Calculated properties

crystal & symmetry & case & theory & remark & result & measured \\
\hline
TaSi5C6 & P3m1 & -2.4% biaxial strain parallel to (11-20), zero out-of-plane strain & r2SCAN & doubtful & energy relative to the unstrained cell 23.81 meV/atom & - \\
C & R-3m & - & LDA & - & volume 9.0 Å³ per atom & C (Fd-3m): volume = 5.67 Å³/atom (303 K, diffraction) \\
HfWO5 & Pmn21 & - & PBEsol & - & lattice constant a 3.835 Å; lattice constant b 3.903 Å; lattice constant c 13.21 Å; density 7.430 g/cm³; mean distance to the nearest neighbour 1.893 Å & - \\
cubic perovskite CaSnO3 & - & at the lattice parameters of PbSnO3 & GW (G0W0 from PBE) & - & calculated smallest direct gap 3.894 eV & - \\
monoclinic BaBiO3 & C2/m & +0.5% biaxial strain in the (001) plane & SevenNet-0 (machine-learned potential) & - & volume 17.3 Å³ per atom & unstrained BaBiO3 (C2/m): volume = 16.35 Å³/atom (diffraction) \\
CaLiO2 & P4/mmm & - & SevenNet-0 (machine-learned potential) & - & volume 11.7 Å³ per atom & - \\
Zr4MoC5 & R-3m & [0001] axis strained uniaxially by +2.4% & r2SCAN & - & density of states within about 0.2 eV of the Fermi level 0.208 states/eV per atom; energy relative to the unstrained cell 8.810 meV/atom; uniaxial stress, positive in tension 9.770 GPa & - \\
MgCoO2 & R-3m & - & rigid-ion Morse (force field) & - & lowest optical phonon at the zone centre (negative if imaginary) 186.4 cm⁻¹ & - \\
NbMo2S3Se3 & - & two-dimensional (2D) nanosheet, in-plane strain: +0.5%, biaxial & GFN1-xTB (tight binding) & - & density of states within about 0.2 eV of the Fermi level 0.728 states/eV per atom; energy relative to the unstrained cell 0.382 meV/atom; mean in-plane stress, positive in tension 0.428 N/m & - \\
SiO2 & P6222 & - & PBEsol & doubtful & lattice constant a 5.107 Å & a = 5.01, c = 5.47 Å (β-quartz) \\
GeSi4C4Sn & Imm2 & +2% biaxial strain in the (001) plane & MACE-MPA-0 (machine-learned potential) & - & energy relative to the unstrained cell 6.734 meV/atom; mean in-plane stress, positive in tension 3.998 GPa & - \\
BiScO3 & P4mm & 5 GPa & PBEsol & - & lowest optical phonon at the zone centre (negative if imaginary) -104.4 cm⁻¹; mean electronic relative permittivity 6.331; long-wavelength refractive index (mean over directions) 2.516; birefringence (extraordinary less ordinary index) -0.261 & - \\
WMoS3Se & P3m1 & -4.5% uniaxial strain along [0001] & PBE+D3(BJ) & doubtful & mean electronic relative permittivity 13.93; long-wavelength refractive index (mean over directions) 3.732 & - \\
Cr2PbGeI2 & - & two-dimensional (2D) nanosheet, in-plane strain: +1.5%, biaxial & PBEsol & - & net moment 1.36 μB per atom & - \\
Y4Bi3Sb & Pm-3m & +3% shear strain between [110] and [001] & PBE & - & shear stress 0.450 GPa & - \\
SrNi3Sn4O12 & Im-3 & - & PBE+U & - & largest spin moment on one atom 1.790 μB & - \\
Re2CoSi & F-43m & on the lattice of Mn2CoSi & RPBE & - & density of states within about 0.2 eV of the Fermi level 0.709 states/eV per atom; mean Fermi velocity 2.960 10⁵ m/s; spin polarisation near the Fermi level -16.91 %; largest spin moment on one atom 1.182 μB & - \\
GeSi2O6 & C2 & (001) biaxial strain, ε = +2.4% & PBE & - & lattice constant a 9.019 Å; lattice constant b 5.125 Å; lattice constant c 5.525 Å; density 2.924 g/cm³; mean distance to the nearest neighbour 1.646 Å; shortest distance from Ge to its first shell of neighbours 1.754 Å & - \\
MoCoB & Pnma & (010) biaxial strain, ε = -0.5% & PBE & - & longest distance from B to its first shell of neighbours 2.411 Å; strain normal to the (010) plane 0.471 % & - \\
HfPdSi & Pnma & - & PBEsol & - & energy of formation -1.03 eV per atom & - \\
HgZnS2 & R3m & at 2 GPa & PET-MAD-S 1.6+D3(BJ) (machine-learned potential) & - & lowest optical phonon at the zone centre (negative if imaginary) 26.15 cm⁻¹ & - \\
InAlV2O8 & P-3m1 & - & PBE+U & - & largest spin moment on one atom 0.000 μB & - \\
Li2WO4 & Fd-3m & (001) biaxial strain, ε = +1.2% & optB88-vdW & - & calculated band gap 4.48 eV & unstrained Li2WO4 (R-3): optical gap = 4.1 eV (direct-transition Tauc fit, Kubelka-Munk Tauc plot) \\
NbAs & I4_1md & (110) biaxial strain, ε = +2% & PBEsol & - & lattice constant a 3.461 Å; lattice constant c 11.83 Å; density 7.871 g/cm³; mean distance to the nearest neighbour 2.603 Å; shortest distance from Nb to its first shell of neighbours 2.603 Å; longest distance from Nb to its first shell of neighbours 2.666 Å & unstrained NbAs (I41md): a = 3.452, c = 11.68 Å (diffraction); unstrained NbAs (tetragonal, I41md): density = 7.93 g/cm³ \\
hcp Rh & - & - & PBE & - & density of states within about 0.2 eV of the Fermi level 1.736 states/eV per atom & - \\
MnTe & Fm-3m & (111) biaxial strain, ε = +1.5% & r2SCAN & not the ground state & calculated band gap 0.00 eV & MnTe (P63/mmc): band gap = 1.3 eV (roughly, an indirect gap, at liquid-helium temperature, on a bulk sample) \\
ε-Bi2O3 & Pccn & - & CHGNet 0.3.0 (machine-learned potential) & doubtful: it relaxed to a cell whose proportions differ from the given one's by over 8% & volume 17.3 Å³ per atom & volume = 17.62 Å³/atom (293 K, diffraction) \\
CaMnB4C4 & P4/m & - & MACE-MPA-0 (machine-learned potential) & without LO-TO splitting & top optical phonon 1276 cm⁻¹ & - \\
SiGe & R3m & - & MACE-MPA-0 (machine-learned potential) & without LO-TO splitting & top optical phonon 403 cm⁻¹ & Si0.5Ge0.5 (diamond-type random alloy, Fd-3m): highest zone-centre phonon = 490 cm⁻¹ (film, 300 K, Raman scattering) \\
cubic CdF2 & - & - & PBEsol & - & energy relative to the P6222 structure -273.9 meV/atom & - \\
Al2TaNbO8 & I-4m2 & - & MACE-MPA-0 (machine-learned potential) & - & bulk modulus 227 GPa & - \\
Ru7Co & P4/mmm & +0.8% uniaxial strain along [001] & PBEsol & - & mean transverse strain -0.240 % & - \\